{"compound": "orthorhombic PtSi", "space_group": "Pnma", "system": "(100) surface, 5.6 Å film", "method": "DFT (PBEsol)", "average nearest-neighbor distance ⟨dNN⟩ [angstrom]": 2.377, "height difference between the highest and lowest nuclei in the film [angstrom]": 4.542, "minimum interatomic distance [angstrom]": 2.363}
{"compound": "B2 CuPd", "method": "DFT (PBEsol)", "formation energy [eV/atom]": -0.11, "measured": "formation enthalpy -25.3 kJ/mol"}
{"compound": "rock-salt HfN", "space_group": "Fm-3m", "method": "DFT (PBEsol)", "density of states within about 0.2 eV of the Fermi energy [states/eV per atom]": 0.302, "mean magnitude of the group velocity on the Fermi surface [10⁵ m/s]": 10.91}
{"compound": "ordered Ga₀.₇₅Al₀.₂₅N", "space_group": "P3m1", "system": "at a (0001) biaxial strain of +3%", "method": "PBE0", "calculated largest energy gap near the Fermi level [eV]": 4.053, "calculated E_LUMO − E_HOMO [eV]": 4.053, "measured": "Ga0.75Al0.25N (alloy): optical gap 4.2 eV (film, nanostructure, 10 K, approximate absorption edge, waveguide layer in GaN quantum dot heterostructure, photoluminescence excitation)"}
{"compound": "(100)-oriented intermetallic ZrLi surface", "space_group": "P4/nmm", "system": "9.0 Å thick", "method": "DFT-LDA", "density of states within about 0.2 eV of the Fermi energy [states/eV per atom]": 0.888}
{"compound": "intermetallic CaAg", "space_group": "Cmcm", "method": "DFT (PBE)", "a [angstrom]": 4.099, "lattice parameter b [angstrom]": 11.39, "length of lattice vector c [angstrom]": 4.679, "measured": "a = 4.058, b = 11.457, c = 4.654 Å (diffraction, on the paper's own axes)"}
{"compound": "AlN", "space_group": "F-43m", "system": "neutral N interstitial, 54-atom cell, Al-rich", "method": "DFT (PBE)", "formation energy [eV]": 7.78}
{"compound": "aluminum antimonide (AlSb)", "space_group": "F4̄3m", "system": "(110) surface plane, 10.9 Å thick", "method": "DFT (PBEsol)", "surface energy per unit area [J m⁻²]": 0.64}
{"compound": "Al₃As₃In₂P₂", "space_group": "Imm2", "method": "PBE+D3", "remark": "doubtful: it includes the strain energy of another functional's geometry", "formation energy [eV/atom]": -0.42}
{"compound": "(001)-oriented ordered Sc₀.₅In₀.₅N surface", "space_group": "I4₁/amd", "system": "4.5 Å thick", "method": "LAK", "remark": "doubtful: it includes the strain energy of another functional's geometry", "surface energy per unit area [J m⁻²]": 0.96}
{"compound": "ordered Sn₀.₁₂₅Si₀.₃₇₅Ge₀.₅", "space_group": "Amm2", "system": "substitutional antimony impurity at the tin site, doped at 1 in 4, biaxially strained by -2% in the (001) plane", "method": "DFT-LDA", "calculated largest energy gap near the Fermi level [eV]": 0.277, "calculated E_LUMO − E_HOMO [eV]": 0.000}
{"compound": "(101)-oriented Ca₃Cl₂Cu₂O₄ surface", "space_group": "I4/mmm", "system": "11.5 Å thick", "method": "DFT (PBE)", "surface energy per unit area [J m⁻²]": 0.71}